First-principles data

Within r2SCAN+U, Sr3V2Re2O12 (P4/mmm) is found to have a magnetic moment of 0.00 μB per atom. Within r2SCAN+rVV10, Pr₂Pd₆B (Fm-3m) (remark: 4f moments left out) is found to have a magnetic moment of 0.00 μB per atom. MgB₂O₄ (magnesium metaborate) (Pc) was studied in DFT-r2SCAN, where its magnetic moment equals 0.00 μB per atom. Within DFT-r2SCAN, Li₂PrPb₆ (I4/mmm) (remark: 4f moments left out) is found to have a magnetic moment of 0.00 μB per atom. NpCu2Ge2 (I4/mmm) was studied in DFT-r2SCAN, where its magnetic moment equals 0.00 μB per atom. Ti₂TaC₂ (P6₃mc) was studied in DFT-r2SCAN (remark: the magnetic order is undecided), where its magnetic moment equals 0.15 μB per atom. Li₅Cu₉Al₂Si₄ (P3m1) was studied in DFT-r2SCAN, where its magnetic moment equals 0.00 μB per atom. CsCuBr3 (I4/mcm) was studied in r2SCAN+rVV10, where its magnetic moment equals 0.00 μB per atom. Within r2SCAN+U, Ag2NiFeF7 (Imma) is found to have a magnetic moment of 0.27 μB per atom. In the lab, it shows a saturation moment per atom of 0.191 μB (weberite type). Within DFT-PBE, DyH₂ (dysprosium dihydride) (Fm-3m) (remark: 4f moments left out) is found to have a magnetic moment of 0.00 μB per atom. Sb₃S₂Cl₅ (I-43m) was studied in DFT-r2SCAN, where its magnetic moment equals 0.00 μB per atom. Within DFT-PBE, CaY₂As₂ (P4/mbm) is found to have a magnetic moment of 0.00 μB per atom. CrVBr₄ (C2/c) was studied in r2SCAN+U+rVV10, where its magnetic moment equals 0.00 μB per atom. BeMn₄Se₅ (I-4) was studied in r2SCAN+rVV10, where its magnetic moment equals 0.00 μB per atom. Pb₅S₂Br₆ (C2/m) was studied in HSE06+D3, where its magnetic moment equals 0.00 μB per atom. Cs₂Au₂Se₃ (C2/c) was studied in DFT-PBE, where its magnetic moment equals 0.00 μB per atom. ScBeP (P6₃/mmc) was studied in DFT-r2SCAN, where its magnetic moment equals 0.00 μB per atom. Within DFT-HSE06, CsCuF₄ (P-62m) is found to have a magnetic moment of 0.00 μB per atom. Within DFT-HSE06, Ba3WO6 (R-3) is found to have a magnetic moment of 0.00 μB per atom. Within DFT-r2SCAN, HSiBO₃ (R3) is found to have a magnetic moment of 0.00 μB per atom. Within DFT-r2SCAN, UCoGa (P-62m) is found to have a magnetic moment of 0.53 μB per atom. Experiment gives it a saturation moment per atom of 0.1867 μB (1.8 K, spontaneous magnetisation along c). Na₂FeTeO₆ (P2₁/c) was studied in DFT-r2SCAN, where its magnetic moment equals 0.00 μB per atom. C₂N₂S₂ (thiocyanogen) (C2/c) was studied in r2SCAN+D4, where its magnetic moment equals 0.00 μB per atom. Within DFT-r2SCAN, Li3Mo3O8 (R3m) is found to have a magnetic moment of 0.00 μB per atom.